Q: What does SevenNet-l3i5 (machine-learned potential) give for Ba5CaGa2O2 (I4/mmm, No. 139)?
A: The Debye characteristic temperature from elastic data is 188.5 K.

Q: What does MACE-MPA-0 (machine-learned potential) give for MgAg2GeSe4 (I-42m, No. 121) (remark: without LO-TO splitting)?
A: The highest optical phonon frequency at Γ is 253 cm⁻¹.

Task: estimate the PET-OMat-S (machine-learned potential) result for Hg4SiGe3Te4 (P3m1) (-1.5% biaxial strain in the (0001) plane).
Answer: lowest optical-branch frequency at the BZ center (negative for an imaginary mode) 32.59 cm⁻¹

Q: What does r2SCAN+rVV10 give for PtSBr2 (P21/m) (+1% biaxial strain in the (100) plane)?
A: The longest Pt–X distance (X = first-shell neighbor) is 2.502 Å and the ε⊥ (normal to the (100) plane) is -1.213 %.

Q: What does PET-MAD-S 1.6 (machine-learned potential) give for Hf2ZrTaN4 (Pmm2)?
A: The Hill shear modulus is 181.6 GPa, the modulus of elasticity (Hill average) is 431.5 GPa, the VRH Poisson's ratio is 0.188, the vL (polycrystal) is 6.146 km s⁻¹, the aggregate shear-wave velocity VS is 3.809 km s⁻¹ and the Debye characteristic temperature from elastic data is 556.2 K.

Q: What does DFT (PBEsol) give for MgAs2P2 (P21/c, No. 14)?
A: The Hill shear modulus is 30.58 GPa, the modulus of elasticity (Hill average) is 77.06 GPa, the highest zone-center phonon frequency of the computed cell is 414.3 cm⁻¹, the mixing energy relative to MgP4 and MgAs4 in the P21/c structure is 33.69 meV atom⁻¹, the VRH Poisson's ratio is 0.260 and the vL (polycrystal) is 5.050 km s⁻¹.

Task: estimate the r2SCAN+rVV10 result for W3MoSe8 (P-6m2, No. 187) (under biaxial strain of +2.4% in the (0001) plane).
Answer: ε⊥ (normal to the (0001) plane) -1.066 %

Q: What does rVV10 give for Hf2SnSSe5 (Cm)?
A: The lattice constant a is 6.678 Å, the unit-cell parameter b is 11.43 Å, the lattice parameter c is 6.135 Å, the ρ_calc is 6.399 g/cm3, the avg. NN distance rNN is 2.652 Å and the conventional unit cell angle β is 90.62 degrees.

Task: estimate the r2SCAN meta-GGA result for InAl5Sb6 (P3m1, No. 156).
Answer: lowest optical-branch frequency at the BZ center (negative for an imaginary mode) 29.18 cm⁻¹

Q: What does mBEEF give for W2GaSi3 (P4mm, No. 99)?
A: The mean atomic volume is 13.6 Å3/atom.

Task: estimate the PBEsol+DMFT result for A15 Cr3Si (under biaxial strain of -2.4% in the (001) plane).
Answer: largest screened d-shell local moment in the paramagnetic phase 0.147 μ_B, max. d-shell μ_inst 1.901 μ_B and quasiparticle mass enhancement 1.226

Q: What does r2SCAN meta-GGA give for ScZr2N3 (P-3m1)?
A: The mean atomic volume is 11.8 Å3/atom.

Q: What does r2SCAN+SOC give for Zr3HfSi4 (Pm, No. 6)?
A: The electronic density of states near the Fermi level (within about 0.2 eV) is 0.226 states/eV per atom.

Q: What does r2SCAN meta-GGA give for Ga5B2As4Sb3 (R3m, No. 160)?
A: The ρ_calc is 5.460 g/cm3, the avg. NN distance rNN is 2.373 Å, the lattice constant a is 3.980 Å, the lattice parameter c is 68.84 Å and the average nearest-neighbor distance at the 4-coordinate B site is 2.340 Å.

Q: What does SevenNet-0 (machine-learned potential) give for MgO (P3m1, No. 156) (remark: without LO-TO splitting)?
A: The highest optical phonon frequency at Γ is 600 cm⁻¹.
In experiments on MgO (rocksalt, Fm-3m), the highest zone-centre phonon is 396 cm⁻¹ (single crystal, 300 K, infrared spectroscopic ellipsometry).

Task: estimate the r2SCAN meta-GGA result for GaAlAsSb (Pmm2, No. 25) (under biaxial strain of -1.5% in the (001) plane).
Answer: longest Ga–X distance (X = first-shell neighbor) 2.607 Å and ε⊥ (normal to the (001) plane) 1.325 %